Computed values

compound & symmetry & case & expt. & method & remark & computed energy gap [eV] \\
\hline
ordered GeCd$_{0.5}$Zn$_{0.5}$O$_2$ & Cm, no. 8 & - & - & HSEsol & - & 1.8 \\
ordered VW$_{0.5}$Mo$_{0.5}$Te$_4$ & P3m1, no. 156 & - & - & revTPSS & - & 0.0 \\
InAlS$_3$ & Cm, no. 8 & - & - & B3LYP & - & 2.3 \\
cinnabar mercury(II) telluride & P3$_1$21, no. 152 & - & HgTe (F-43m): band gap 0 eV (a semimetal, at an unstated temperature) & GW (G0W0@PBE) & - & 1.1 \\
ordered Cd$_{0.5}$Mg$_{0.5}$S$_{0.75}$Te$_{0.25}$ & P3m1, no. 156 & - & - & optB88-vdW & - & 0.3 \\
Li$_3$PSeS$_3$ & Amm2, no. 38 & - & - & DFT-HSE06 & - & 3.5 \\
aluminum orthotantalate (AlTaO$_4$) & P$\bar{4}$2$_1$m, no. 113 & cell parameters taken from AlVO$_4$ & - & DFT-HSE06 & - & 5.3 \\
ordered Na$_{0.5}$Li$_{0.5}$TaSe$_3$ & R32, no. 155 & - & - & PBEsol0 & doubtful: a single step from semilocal orbitals may not be sound here & 0.6 \\